Simulation summary

compound; space group; system; theory; result; experiment
tetragonal TlInSe2; I4/mcm; -; MS2; "shear modulus (isotropic average) 14.8 GPa; E_iso 37.8 GPa; isotropic Poisson ratio ν 0.278; elastic modulus C11 43.8 GPa; elastic modulus C12 16.7 GPa; elastic modulus C13 16.0 GPa"; C11 = 42.11 GPa (single crystal, ultrasonic pulse-echo overlap), C12 = 12.59 GPa (single crystal, ultrasonic pulse-echo overlap), C13 = 8.93 GPa (single crystal, ultrasonic pulse-echo overlap)
sylvanite AgAuTe4; -; -; LAK, Reuss's bound, as under hydrostatic pressure; incompressibility 25 GPa; bulk modulus = 41.1 GPa (low-pressure monoclinic P2/c, single crystal, 300 K, high-pressure XRD)
NaCl-type SbY; -; -; revPBE; "shear modulus (isotropic average) 34.2 GPa; E_iso 85.6 GPa; isotropic Poisson ratio ν 0.251; elastic modulus C11 136 GPa; elastic modulus C12 18.0 GPa; elastic modulus C13 18.0 GPa"; -
RbSn2Br5; I4/mcm; -; vdW-DF2; mean atomic volume 36 Å³/atom; -
inverse spinel NiFe2O4; Imma; -; DFT-PBEsol; spin moment per Ni atom 1.33 Bohr magnetons; NiFe2O4 (inverse spinel, Fd-3m): ordered moment = 2.22 μB (for Ni, octahedral B site, neutron diffraction)
m-O2Zr; -; -; r²SCAN+D3; incompressibility 175 GPa; bulk modulus = 159 GPa (powder, 298 K, synchrotron X-ray diffraction under hydrostatic pressure)
Zr3Al; Pm-3m; -; DFT (r2SCAN); enthalpy of formation -0.3 eV/atom; -
fct FePt; -; -; rVV10; "lattice parameter along the a axis 2.753 Å; unit cell dimension c 3.787 Å"; a = 2.722, c = 3.7 Å
SnP2S6; R3; on the r2SCAN+rVV10 structure; QSGW with the vertex; calculated band-gap energy 2.6 eV; band gap = 2.3 eV (layered rhombohedral R3, single crystal, UV-Vis-NIR transmission)
chalcopyrite AgGaSe2; -; -; BEEF-vdW; enthalpy of formation -0.5 eV/atom; formation enthalpy = -239.4 kJ/mol (298 K, EMF)
rock-salt SeSr; -; -; HSE06+D3; "shear modulus (isotropic average) 32.2 GPa; E_iso 79.3 GPa; isotropic Poisson ratio ν 0.231; elastic modulus C11 121 GPa; elastic modulus C12 13.1 GPa; elastic modulus C13 13.1 GPa"; -
Br5Pb2Rb; I4/mcm, no. 140; -; revTPSS; calculated direct band gap 3.46 eV; optical gap = 3.47 eV (polarized optical absorption edge)